DFT results

Formula; Symmetry; Case; Theory; Remark; Result; observed
Ti3MoN2; C2/m, No. 12; -; PET-MAD-S 1.6 (machine-learned potential); -; volume 12.3 Å³ per atom; -
Ge3Si7C2; P3m1; neutral Ge-on-Si antisite (site 1 of 7), 36-atom cell, from the pure elements; hybrid DFT (HSE06); doubtful: it includes the strain energy of another functional's geometry; defect formation energy 0.18 eV; -
La2CuSi2; C2/m, No. 12; (010) slab, 4.2-Å-thick slab; DFT (r2SCAN); -; "nearest-neighbor distance averaged over all atoms 2.545 Å; slab thickness d between the centres of the outermost atoms 2.817 Å; minimum nearest-neighbour distance 2.285 Å"; -
hexagonal close-packed nickel; -; -; DFT (PBEsol); -; volume 10.4 Å³ per atom; Ni (Fm-3m): volume = 10.94 Å³/atom (diffraction)
Y5Ir2Ga; Fmmm, No. 69; zinc-on-gallium substitution, substitution level 1/4; PET-MAD-S 1.6 (machine-learned potential); -; substitutional energy 0.85 eV; -
Sr3Sn4Sb; I4/mcm, No. 140; potassium-on-strontium substitution (11-fold site), substitution level 1/12; hybrid DFT (HSE06); -; density of states within about 0.4 eV of the Fermi energy 0.450 states/eV per atom; -
Pd2InGa; P63/mmc; (11-20) surface, 8.3 Å film; hybrid DFT (HSE06); -; computed band gap E_g 0.00 eV; -
Ba2CuP2O8; C2/m, No. 12; (001) slab, 6.6-Å-thick slab; DFT (PBEsol); not the ground state; electron affinity 4.51 eV; -
SrAu3Sn3; Pmmn, No. 59; neutral gold vacancy (7-fold site), 28-atom supercell, referenced to the pure elements; DFT (r2SCAN); -; defect formation energy 0.79 eV; -
Pd5Ge; C2/m, No. 12; (110) slab, 13.3-Å-thick slab; r2SCAN+SOC; doubtful: it includes the strain energy of another functional's geometry; surface energy 1.43 J m-2; -
Co6BSiGe; P-6; -; MGGAC; -; total magnetic moment per atom 0.82 μB/atom; -
ZnInPS; R3m, No. 160; (11-20) slab, 16.0-Å-thick slab; DFT (PBEsol); -; electron affinity 4.09 eV; -
HfZr2MoC4; R3m, No. 160; -; hybrid DFT (HSE06); -; density of states within about 0.4 eV of the Fermi energy 0.173 states/eV per atom; -
MgRh2Zn2; P4/mbm, No. 127; (100) slab, 3.4-Å-thick slab; DFT (LDA); -; density of states within about 0.2 eV of the Fermi energy 0.598 states/eV per atom; -
HfZrMoZn; F-43m, No. 216; neutral molybdenum vacancy, 32 atoms/cell; DFT (PBEsol); -; density of states within about 0.4 eV of the Fermi energy 0.810 states/eV per atom; -
Ba2Au2Sn; Immm, No. 71; (100) slab, 9.5-Å-thick slab; DFT (r2SCAN); doubtful; density of states within about 0.2 eV of the Fermi energy 0.487 states/eV per atom; -
RbVN2; I-42d; -; MACE-MPA-0 (machine-learned potential); -; volume 17.3 Å³ per atom; -
SrMgZn; P4/nmm, No. 129; -; MACE-MPA-0 (machine-learned potential); -; "Hill-averaged shear modulus G_H 13.71 GPa; Young's modulus (Voigt–Reuss–Hill average) 35.09 GPa; C11 36.69 GPa; C12 23.03 GPa; C13 21.17 GPa; C33 34.82 GPa"; -
La2YNi; P4mm; (110) surface, 7.4 Å film; DFT (r2SCAN); -; work function φ 2.73 eV; -
Cu4Cd2HfSnS8; Amm2; -; hybrid DFT (HSE06); -; CBM effective mass 0.23 m₀; -
AgCuAl; P21/m, No. 11; (010) slab, 11.0-Å-thick slab; WC; -; computed band gap E_g 0.00 eV; -
CaPb; P4/mmm, No. 123; (110) slab, 5.0-Å-thick slab; r2SCAN+SOC; doubtful: it includes the strain energy of another functional's geometry; surface energy 0.47 J m-2; -
L12 Fe3Pt; Pm-3m, No. 221; gold-on-iron substitution, substitution level 1/24; DFT (PBEsol); doubtful; total magnetization of the cell 62.5 μB; -
Hf5NbN6; R32, No. 155; -; r2SCAN+SOC; -; ΔE_f -1.76 eV/atom; -